La2TiZnTa2O2 in P-4m2, #115 by HSE06 => volume per atom 21.4 Å^3/atom
C23H25NO4 in P-1, #2, at 1 GPa by r²SCAN+D3(BJ) => volume per atom 8.5 Å^3/atom [experiment: C23H25NO4 (P-1) at ambient pressure: volume 9.66 Å³/atom (173 K, diffraction)]
Sc4SbTe4 in C2/m, #12, -1% uniaxial deformation along [001] by HISS => volume per atom 27.6 Å^3/atom
Ta2MoTe3S3 in Cm, #8 by optPBE-vdW => volume per atom 24.0 Å^3/atom
CsKTeSe in P3m1, #156, -1.2% uniaxial deformation along [11-20] by LDA => volume per atom 39.5 Å^3/atom
Ba4BiO6 in R-3c, #167 by HSE12s+SOC => volume per atom 18.8 Å^3/atom
C8H26In2N4 in P-1, #2 by r²SCAN+D3(BJ) => volume per atom 8.9 Å^3/atom
Ti5Mo4 in P-3m1, #164, ε_biax = -2.4% in the (10-10) plane by EAM (force field) => volume per atom 16.1 Å^3/atom
InAl5P2As4 in Cm, #8 by PBEsol => volume per atom 22.8 Å^3/atom
MnPd3Zn4 in P4/mmm, #123, ε_biax = +1% in the (001) plane by MACE-MPA-0 (machine-learned potential) => volume per atom 14.4 Å^3/atom
PtNi4 in I4/mmm, #139, without spin polarization by PBEsol => volume per atom 11.4 Å^3/atom
Pb7SSe5Te in R3m by PBEsol => volume per atom 28.7 Å^3/atom